First-principles data

Q: What does r2SCAN give for Cs<sub>3</sub>FeSe<sub>4</sub> (No. 139) (remark: not the ground state; doubtful: the cell isn't fully relaxed)?
A: The net spin moment is 0.62 μB per atom.

Q: What does r2SCAN give for Cu<sub>3</sub>TeS<sub>3</sub>F (No. 160)?
A: The ΔE<sub>f</sub> is -0.50 eV per atom.

Q: What does PBEsol give for Hf<sub>2</sub>PtNiSi<sub>2</sub> (No. 160) (keeping the Ti<sub>2</sub>PtNiSi<sub>2</sub> lattice)?
A: The polycrystalline shear modulus in the Voigt-Reuss-Hill approximation is 95.82 GPa, the isotropic Young's modulus in the Voigt–Reuss–Hill (VRH) scheme is 256.4 GPa, the elastic tensor component C<sub>11</sub> is 386.4 GPa, the elastic tensor component C<sub>12</sub> is 205.4 GPa and the elastic tensor component C<sub>13</sub> is 194.8 GPa.

Task: estimate the HSE06 result for CaPdBN (No. 129) ((110) plane strained biaxially by +2%).
Answer: volume per atom 14.0 Å^3/atom

Task: estimate the PBEsol result for BaCaAsBr (R-3m).
Answer: polycrystalline shear modulus in the Voigt-Reuss-Hill approximation 13.71 GPa, isotropic Young's modulus in the Voigt–Reuss–Hill (VRH) scheme 35.94 GPa, elastic tensor component C<sub>11</sub> 52.37 GPa, elastic tensor component C<sub>12</sub> 30.96 GPa and elastic tensor component C<sub>13</sub> 24.41 GPa

Q: What does SCAN give for ZrMnIrSn (No. 216) (keeping the TiMnIrSn lattice)?
A: The calculated lowest direct bandgap is 1.063 eV.

Q: What does r2SCAN give for CdGd<sub>3</sub>O (No. 166) (uniaxially strained by -3% along [0001], zero transverse strain)?
A: The calculated E<sub>gap</sub> is 0.00 eV.

Task: estimate the r2SCAN result for Pt3AuPd2Cu6 (I4mm) (+3% biaxial strain in the (100) plane).
Answer: volume per atom 13.9 Å^3/atom

Q: What does rVV10 give for Pt4TiSSe9 (P3m1)?
A: The incompressibility is 48 GPa.

Q: What does revTPSS give for SrIn<sub>4</sub>Ge<sub>3</sub> (No. 123)?
A: The DOS within ~0.2 eV of E<sub>F</sub> is 0.419 states/eV per atom.

Q: What does rev-vdW-DF2 give for SrB2O3F2 (P31m) (remark: doubtful)?
A: The hole eff. mass (directional harmonic avg.) is 1.812 m_0.

Q: What does B3LYP give for Hg2Cd4S3Se3 (P3m1) (+1.6% biaxial strain in the (0001) plane, other dimensions held)?
A: The calculated E<sub>gap</sub> is 1.18 eV.

Task: estimate the EAM (force field) result for Ag<sub>7</sub>Pb<sub>3</sub> (No. 12).
Answer: volume per atom 20.9 Å^3/atom

Q: What does PBEsol give for Zn2Si2P3Bi (C2)?
A: The ΔE<sub>f</sub> is -0.12 eV per atom.

Task: estimate the r2SCAN result for BaPbMnO4 (I4mm).
Answer: highest spin magnetic moment among all atomic sites 2.731 μ_B

Task: estimate the PET-OMat-S (machine-learned potential) result for HfTa5Si4 (P4/m).
Answer: volume per atom 16.2 Å^3/atom

Task: estimate the HSE06 result for CsBaTeF (No. 129).
Answer: ΔE<sub>f</sub> -2.25 eV per atom

Task: estimate the MACE-MPA-0 (machine-learned potential) result for NaCaCoH<sub>6</sub> (No. 216).
Answer: incompressibility 60 GPa

Q: What does optB88-vdW give for Cr<sub>2</sub>Ru<sub>3</sub>Sn (No. 123)?
A: The DOS within ~0.2 eV of E<sub>F</sub> is 1.045 states/eV per atom, the spin polarization near E<sub>F</sub> is 42.61 % and the highest spin magnetic moment among all atomic sites is 1.584 μ_B.

Task: estimate the MACE-MPA-0 (machine-learned potential) result for Fe<sub>6</sub>CGe<sub>2</sub> (No. 189).
Answer: lowest zone-center optical phonon frequency (negative if imaginary) 66.92 cm⁻¹

Q: What does rVV10 give for monoclinic benzene (C<sub>6</sub>H<sub>6</sub>) (remark: doubtful: two programs disagree under rVV10)?
A: The volume per atom is 9.2 Å^3/atom.
Experimentally, it has a volume of 8.51 Å³/atom (296 K, diffraction).

Task: estimate the EAM (force field) result for Ti2MoWAg6Al6 (Fmmm).
Answer: volume per atom 17.2 Å^3/atom

Task: estimate the SevenNet-0 (machine-learned potential) result for rock-salt PuSb ((001) plane strained biaxially by +2.25%).
Answer: elastic strain energy 12.52 meV per atom and average in-plane normal stress (+ tensile, − compressive) 2.970 GPa

Q: What does HSE06 give for Ti4InN2S (P-6m2)?
A: The ΔE<sub>f</sub> is -1.43 eV per atom.